[SevenNet-0 (machine-learned potential)] ordered In1.5Al0.5Se3 in R3, (0001) biaxial strain, ε = +1.5% (remark: without LO-TO splitting): highest-frequency Γ mode without LO–TO splitting = 230 1/cm
[PET-OMat-S+D3(BJ) (machine-learned potential)] orthorhombic antimony(III) selenide, (100) biaxial strain, ε = -1% (remark: without LO-TO splitting): highest-frequency Γ mode without LO–TO splitting = 214 1/cm; vs experiment: unstrained Sb2Se3 (orthorhombic Pbnm, Pnma): highest zone-centre phonon = 213.3 cm⁻¹ (single crystal, Raman spectroscopy)
[r2SCAN] Pd5Pb in R32 (remark: without LO-TO splitting): highest-frequency Γ mode without LO–TO splitting = 186 1/cm
[r2SCAN] PbSnS2 in R3m (remark: without LO-TO splitting): highest-frequency Γ mode without LO–TO splitting = 247 1/cm
[PBEsol] Mg2CdSc6In3 in C2/m, (100) biaxial strain, ε = +2.4% (remark: without LO-TO splitting): highest-frequency Γ mode without LO–TO splitting = 286 1/cm
[PBEsol] wurtzite indium(III) antimonide in P6_3mc, uniaxially strained by +1.5% along [0001] (remark: without LO-TO splitting): highest-frequency Γ mode without LO–TO splitting = 174 1/cm; vs experiment: unstrained InSb (F-43m): highest zone-centre phonon = 184.8 cm⁻¹
[r2SCAN] CaAg4P2 in R-3m (remark: without LO-TO splitting): highest-frequency Γ mode without LO–TO splitting = 223 1/cm
[r2SCAN] KRbIn2As2O in Cm, +1.5% shear deformation between [010] and [100] (remark: without LO-TO splitting): highest-frequency Γ mode without LO–TO splitting = 583 1/cm
[HSE06] NbWSi2C4 in P3m1 (remark: without LO-TO splitting): highest-frequency Γ mode without LO–TO splitting = 839 1/cm
[LDA] Ge4PbC3 in P3m1 (remark: without LO-TO splitting): highest-frequency Γ mode without LO–TO splitting = 860 1/cm
[HSE06] InB3AsSb3 in P3m1 (remark: without LO-TO splitting): highest-frequency Γ mode without LO–TO splitting = 679 1/cm
[r2SCAN] Na3In2GaO6 in P-31m, +2% uniaxial strain along [0001], other dimensions held (remark: without LO-TO splitting): highest-frequency Γ mode without LO–TO splitting = 523 1/cm
[r2SCAN] BaTlO6I in P312 (remark: without LO-TO splitting): highest-frequency Γ mode without LO–TO splitting = 687 1/cm
[optB88-vdW] YVN2 in P6_3/mmc (remark: without LO-TO splitting): highest-frequency Γ mode without LO–TO splitting = 672 1/cm
[PBEsol] CsRbTe in P4/nmm, (001) biaxial strain, ε = +1.5% (remark: without LO-TO splitting): highest-frequency Γ mode without LO–TO splitting = 79 1/cm
[r2SCAN] InGaB2As4 in Amm2 (remark: without LO-TO splitting): highest-frequency Γ mode without LO–TO splitting = 601 1/cm
[r2SCAN] Mg2ZnO3 in C2/c (remark: without LO-TO splitting): highest-frequency Γ mode without LO–TO splitting = 566 1/cm
[HSE06] NbCrCo in Imma (remark: without LO-TO splitting): highest-frequency Γ mode without LO–TO splitting = 329 1/cm
[r2SCAN] Ni3Sn in P63/mmc (remark: without LO-TO splitting): highest-frequency Γ mode without LO–TO splitting = 270 1/cm
[HSE06] CaCdGe in P4/nmm (remark: without LO-TO splitting): highest-frequency Γ mode without LO–TO splitting = 185 1/cm
[PBEsol] ZnGa2GeN4 in I-42m (remark: without LO-TO splitting): highest-frequency Γ mode without LO–TO splitting = 713 1/cm
[HSE06+D3] ZrN2O6F2 in P-3m1 (remark: without LO-TO splitting): highest-frequency Γ mode without LO–TO splitting = 1161 1/cm
[SevenNet-l3i5+D3(BJ) (machine-learned potential)] stannite Cu2HgSnSe4 in I-42m, +1.5% uniaxial strain along [110] (remark: without LO-TO splitting): highest-frequency Γ mode without LO–TO splitting = 222 1/cm
[PET-OMAD-S+D3(BJ) (machine-learned potential)] SrCuInSe3 in P21/m (remark: without LO-TO splitting): highest-frequency Γ mode without LO–TO splitting = 207 1/cm
[HSE06] Cd5SSeTe3 in R3m, uniaxially strained by -0.8% along [0001] (remark: without LO-TO splitting): highest-frequency Γ mode without LO–TO splitting = 273 1/cm
[MACE-MPA-0 (machine-learned potential)] NbMoVCrC2 in P4mm (remark: without LO-TO splitting): highest-frequency Γ mode without LO–TO splitting = 666 1/cm
[PBEsol] wurtzite zinc(II) oxide in P6_3mc, (11-20) in-plane biaxial strain of +1.6%, no out-of-plane cell relaxation (remark: without LO-TO splitting): highest-frequency Γ mode without LO–TO splitting = 513 1/cm; vs experiment: unstrained ZnO (P63mc): highest zone-centre phonon = 551.7 cm⁻¹ (single crystal, 10 K, inelastic neutron scattering)
[GAM] fluorite-type chromium(IV) oxide in Fm-3m (remark: without LO-TO splitting): highest-frequency Γ mode without LO–TO splitting = 530 1/cm; vs experiment: CrO2 (P42/mnm): highest zone-centre phonon = 682 cm⁻¹ (polarized Raman spectroscopy)
[PBEsol] WRuAg2 in Ama2 (remark: without LO-TO splitting): highest-frequency Γ mode without LO–TO splitting = 230 1/cm
[r2SCAN] δ-AuSn, +1% [0001] uniaxial strain, lateral dimensions fixed (remark: without LO-TO splitting): highest-frequency Γ mode without LO–TO splitting = 149 1/cm
[PBEsol] AgAlSe2O8 in C2/m (remark: without LO-TO splitting): highest-frequency Γ mode without LO–TO splitting = 919 1/cm
[HSE06] LaAlSe2 in Pmn21 (remark: without LO-TO splitting): highest-frequency Γ mode without LO–TO splitting = 348 1/cm